Simulation summary

SrIn2Al2 [No. 139] by r²SCAN => nearest neighbours (In–Al) 2.79 Å, nearest neighbours (Sr–In) 3.56 Å
Mg6AgSn [P4/mmm] by r²SCAN => states at the Fermi level 0.34 per eV per atom
SrMg3SnN4 [No. 88] by r²SCAN => formation energy -0.78 eV per atom
TiAl3 [No. 194] by r²SCAN (remark: metallic, and in good metals electrons carry most of the heat) => electronic thermal conductivity by Wiedemann Franz at 300 K 32 W/(m K), bulk over shear modulus 1.49, longitudinal sound speed 7.92 km/s, transverse sound speed 4.72 km/s, mean sound speed 5.22 km/s, Debye temperature 622 K, minimum lattice thermal conductivity 1.5 W/(m K) [measured: TiAl3 (I4/mmm): Debye temperature 681 K (single crystal, 295 K, from elastic constants, ultrasonic velocities)]
Ge2SiO6 [Ibam] by r²SCAN => formation energy -2.14 eV per atom
Ba3Al2As4 [No. 15] by r2SCAN+rVV10 => bulk modulus 45 GPa
HoY4N5 [No. 139] by r²SCAN => nearest neighbours (Ho–N) 2.43 Å, nearest neighbours (Y–N) 2.43 Å
NaMg3(HAsO4)2(AsO4) [No. 15] by HSE06 => calculated least direct gap 5.75 eV, calculated band gap with spin-orbit coupling 5.69 eV